{"compound": "Co2PtSi6(10-10) slab", "space_group": "P-3m1, No. 164", "system": "13.2 Å film", "method": "DFT (r2SCAN)", "remark": "doubtful", "density of electronic states g(E) within roughly 0.2 eV on either side of the Fermi level [states/eV per atom]": 0.365}
{"compound": "MnZnF2Cl2(100) slab", "space_group": "Cmmm, No. 65", "system": "13.6 Å film", "method": "DFT (PBEsol)", "calculated E_gap [eV]": 0.9}
{"compound": "TiHfCN(11-20) slab", "space_group": "R3m, No. 160", "system": "4.7 Å film", "method": "PET-MAD-S 1.6 (machine-learned potential)", "surface energy per unit area [J/m^2]": 3.7}
{"compound": "MgCdSe2", "space_group": "P3m1", "system": "neutral H interstitial, 36-atom cell, from the pure elements", "method": "r2SCAN+D3(BJ)-ATM", "remark": "doubtful: it includes the strain energy of another functional's geometry", "E_form [eV]": 2.2}
{"compound": "GeSiN2O(001) slab", "space_group": "P21, No. 4", "system": "19.2 Å film", "method": "DFT (LDA)", "IP [eV]": 6.8}
{"compound": "half-Heusler MnAuSb", "system": "substitutional titanium on the manganese site (Ti_Mn), 1 in 8", "method": "DFT (PBEsol)", "remark": "not the ground state", "ΔE_sub [eV]": -0.6}
{"compound": "TiHf2C2N", "space_group": "I4mm, No. 107", "system": "substitutional molybdenum on the hafnium site (Mo_Hf) (next to 2 C and 4 N), 1 in 10", "method": "PET-OMAD-S (machine-learned potential)", "ΔE_sub [eV]": 2.9}
{"compound": "wurtzite cadmium telluride", "system": "neutral cadmium antisite on the tellurium site (Cd_Te), 36-atom cell", "method": "DFT (PBEsol)", "remark": "doubtful: a missing or small moment may come from starting with too little spin, or none", "cell spin magnetic moment [μ_B]": 0.000, "maximum atom-resolved spin moment [μ_B]": 0.000}
{"compound": "Sc3AlN4", "space_group": "C2/m", "system": "(010) surface, 6.2 Å film", "method": "HSEsol", "IP [eV]": 4.1}
{"compound": "B6N3Sb2P", "space_group": "P31m, No. 157", "method": "PET-OMAD-S (machine-learned potential)", "V/N [Å³ per atom]": 11}
{"compound": "Pt2GeSi", "space_group": "Pmma, No. 51", "method": "DFT (r2SCAN)", "unit cell dimension a [angstrom]": 4.944, "b lattice parameter [angstrom]": 4.954, "length of lattice vector c [angstrom]": 4.997, "mass density [g/cm3]": 13.32, "average distance from each atom to its closest neighbor [angstrom]": 2.468, "shortest interatomic distance [angstrom]": 2.467}
{"compound": "BaCd2P2(10-11) slab", "space_group": "P-3m1, No. 164", "system": "10.3 Å film", "observed": "bulk BaCd2P2 (P-3m1): band gap 1.51 eV (extrapolated with Varshni's formula, for 0 K, by photoluminescence)", "method": "PBE0@PBE", "calculated minimum vertical band gap [eV]": 2.219}
{"compound": "CaCdSi2O6", "space_group": "C2/c, No. 15", "system": "neutral oxygen vacancy (V_O) (site 1 of 3), 40-atom cell", "method": "DFT (r2SCAN)", "calculated largest eigenvalue gap in the neighborhood of the Fermi level [eV]": 3.897, "calculated HOMO-LUMO gap [eV]": 3.897}
{"compound": "Ga2TeS", "space_group": "R3m, No. 160", "method": "rev-vdW-DF2", "remark": "without LO-TO splitting", "highest Γ-point phonon frequency [1/cm]": 295}
{"compound": "NbSiC2", "space_group": "P3m1, No. 156", "method": "DFT (PBEsol)", "density of electronic states g(E) within roughly 0.4 eV on either side of the Fermi level [states/eV per atom]": 0.324}
{"compound": "delafossite silver indium oxide", "system": "neutral fluorine interstitial (F_i), 28-atom cell", "method": "PW91", "remark": "doubtful: the moment doesn't fit the electron count, so bands are partly filled on this k-mesh", "cell spin magnetic moment [μ_B]": 0.890, "maximum atom-resolved spin moment [μ_B]": 0.112}